According to DFT (r2SCAN), tetragonal Cs₂AgGeBr₅Cl (#107) has a volume of 31.6 Å³/atom. According to PET-OMat-S (machine-learned potential), hexagonal Laves phase Mn₂Co₃Ge (#194) (-1.5% biaxial strain in the (11-20) plane) has a volume of 12.4 Å³/atom. At the DFT-PBEsol level, rhombohedral MgSc₂SnO₆ (#146) shows a volume of 11.5 Å³/atom. At the DFT-PBEsol level, Cs2RbVOF5 (I4mm) shows a volume of 19.0 Å³/atom. According to DFT (r2SCAN), orthorhombic Zn₂Cd₂SSe₂Te (#38) has a volume of 26.3 Å³/atom. According to MACE-MPA-0 (machine-learned potential), tetragonal Pu₃Sn (#99) (+1.5% biaxial strain in the (100) plane) has a volume of 26.2 Å³/atom. At the DFT (LDA) level, cubic Pb₂HfZrO₆ (#225) shows a volume of 13.8 Å³/atom. At the PET-MAD-S 1.6 (machine-learned potential) level, orthorhombic In₃GaN₂As₂ (#25) shows a volume of 20.1 Å³/atom. At the PET-OMAD-S (machine-learned potential) level, trigonal CsCdBiBr₆ (#149) shows a volume of 40.5 Å³/atom. At the vdW-DF3-opt1 level, C24H12B2N4S4 (P-1) (at 2 GPa) shows a volume of 10.5 Å³/atom. When C24H12B2N4S4 (P-1) at ambient pressure is measured, the volume is 12.65 Å³/atom (173 K, diffraction). At the DFT-PBEsol level, tetragonal Sr₃TiSnO₇ (#107) shows a volume of 13.4 Å³/atom. At the DFT-PBEsol level, trigonal Mn₂RuC₆As₆ (#162) (remark: not the ground state) shows a volume of 19.8 Å³/atom. At the OFR2 level, monoclinic PtAg₂Sn₄ (#12) shows a volume of 22.0 Å³/atom. According to r²SCAN+rVV10+SOC, tetragonal SrAg₂Al₂ (#129) has a volume of 21.7 Å³/atom. At the MACE-MPA-0 (machine-learned potential) level, Ti3MoCu4 (R-3m) shows a volume of 14.3 Å³/atom. At the DFT-PBEsol level, Hg8Ge (I4/mmm) shows a volume of 22.8 Å³/atom. At the LAK level, cubic NbCd₃ (#221) shows a volume of 21.1 Å³/atom. When it is measured, the volume is 18.72 Å³/atom (diffraction). At the MACE-MPA-0 (machine-learned potential) level, cubic Ag₃BiO₄ (#215) shows a volume of 17.9 Å³/atom. At the DFT (r2SCAN) level, PbSiGe2 (Pmm2) (-0.75% biaxial strain in the (001) plane) shows a volume of 25.9 Å³/atom. According to PET-OMat-S (machine-learned potential), Mg3Cd2HgSe6 (P3m1) has a volume of 28.6 Å³/atom. At the DFT (r2SCAN) level, Ta5W2 (C2/m) (-1% biaxial strain in the (001) plane) shows a volume of 17.2 Å³/atom. According to DFT (r2SCAN), GeC (R3m) has a volume of 11.9 Å³/atom. According to GFN1-xTB (tight binding), trigonal Ge₉Si₂C (#156) has a volume of 22.0 Å³/atom. According to ADP (force field), Nb (Fd-3m) has a volume of 18.7 Å³/atom. Experiment gives Nb (Im-3m) a volume of 17.98 Å³/atom (diffraction).